DFT results

Crystal  Space group  System  Method  Remark  Result  experiment
trigonal F$_{2}$NNa$_{4}$P  P3m1  -  DFT-LDA  -  volume 14.9 Å³ per atom  -
Bi2SSeTe  R3m  -  PBE+D3(BJ)  -  hole mass (harmonic mean over directions) 0.256 m_e  -
orthorhombic AlAsInP  Pmm2  -1.5% (001) biaxial strain  r2SCAN+D4  -  computed smallest direct gap 1.634 eV  -
rock-salt BaO  Fm-3m  -  DFT (PBE)  -  shear modulus (Hill average) 35.38 GPa; Young's modulus (Hill average) 90.74 GPa; elastic constant C11 116.4 GPa; elastic constant C12 46.09 GPa; elastic constant C44 35.52 GPa  shear modulus = 36.7 GPa (rock salt, 280 K, adiabatic, Hill average of single-crystal constants, ultrasonic pulse), C11 = 125.7 GPa (single crystal, 293 K, ultrasonic), C12 = 49 GPa, C44 = 34 GPa (NaCl structure)
Hf3GeO8  P2/m  at 3 GPa  PBE0@PBE  -  computed band gap 5.01 eV  -
monoclinic O$_{6}$SnSr$_{2}$Zr  C2/m  -0.75% (001) biaxial strain  DFT (PBE)  -  computed smallest direct gap 3.793 eV  -
trigonal Ga$_{2}$La$_{3}$Pd$_{3}$Tl  P3  lattice fixed to that of Mg$_{3}$La$_{3}$TlGa$_{2}$  DFT (PBE)  -  mean distance to the nearest neighbour 2.767 Å; mean distance from the Pd site to its 12 nearest neighbours 3.459 Å  -
tetragonal BaO$_{6}$SrTi$_{2}$  P4/mmm  -  WC  -  electron effective mass 0.55 electron masses  -
orthorhombic GeNiSiZr  Pmn2$_{1}$  -  DFT (PBE)  doubtful: it includes the strain energy of another functional's geometry  formation energy -0.51 eV per atom  -
tetragonal AsMg$_{2}$RbSe  I$\bar{4}$m2  -  PBE+D3(BJ)  -  volume 31.6 Å³ per atom  -
wurtzite TeZn  -  -  PBE+SOC  -  volume 29.4 Å³ per atom  volume = 27.59 Å³/atom (diffraction)
trigonal Al$_{3}$CuNiRu  P3m1  -  TPSS  -  computed band gap 0.00 eV  -
PbPSe3  -  sheet  r2SCAN meta-GGA  -  electron affinity 4.02 eV  -
I$_{2}$Sn  -  atomically thin sheet, lattice fixed to that of GeI$_{2}$  DFT-LDA  without LO-TO splitting  highest zone-center phonon 176 cm⁻¹  -
tetragonal BaO$_{6}$SnTi$_{2}$  P4/mmm  lattice fixed to that of PbTi$_{2}$SnO$_{6}$  HSE06 hybrid DFT  -  computed smallest direct gap 2.501 eV  -
zinc-blende CuCl  F-43m  started as zinc blende  DFT (PBEsol)  -  shear modulus (Hill average) 11.08 GPa; Young's modulus (Hill average) 31.40 GPa; energy relative to the wurtzite structure -0.72 meV/atom; Poisson's ratio (Hill average) 0.417; longitudinal speed of sound in a polycrystal 4.192 km/s  shear modulus = 8.9 GPa, Young's modulus = 24.8 GPa, Poisson's ratio = 0.396 (zincblende, Hill average from single-crystal stiffnesses, ultrasonic pulse), longitudinal speed of sound = 3.512 km/s (zincblende, Hill average from single-crystal stiffnesses, ultrasonic pulse)
trigonal Ga$_{4}$GeTe$_{7}$  P$\bar{3}$m1  lattice fixed to that of Sc$_{4}$GeTe$_{7}$  r2SCAN+rVV10  -  density of states within about 0.4 eV of the Fermi level 0.421 states/eV per atom  -
β-Co  -  -  r2SCAN meta-GGA  doubtful  density of states within about 0.4 eV of the Fermi level 2.116 states/eV per atom  -
tetragonal CrO  P4$_{2}$/mmc  +1.6% (001) biaxial strain  DFT (PBEsol)  -  magnetic moment 0.00 μB per atom  -
trigonal Ba$_{2}$CaO$_{9}$Zr$_{3}$  P$\bar{3}$m1  -  SevenNet-0 (machine-learned potential)  -  volume 15.1 Å³ per atom  -
rhombohedral ClCu$_{3}$S$_{3}$Te  R3m  +3% (0001) biaxial strain  DFT (PBEsol)  -  energy relative to the unstrained cell 10.79 meV/atom; mean in-plane stress, positive in tension 3.028 GPa; hole mass (harmonic mean over directions) 0.734 m_e  -
trigonal GeSiTa  P3$_{2}$12  -  DFT (PBEsol)  -  volume 15.2 Å³ per atom  -
monoclinic NbY  Cm  uniaxial strain ∥ [100]: -1%  DFT (PBE)  -  longest distance from Nb to its first shell of neighbours 3.361 Å; mean transverse strain 0.429 %  -
monoclinic BaS$_{2}$  C2/c  +3% (001) biaxial strain  WC  -  energy relative to the unstrained cell 8.447 meV/atom; mean in-plane stress, positive in tension 1.518 GPa  -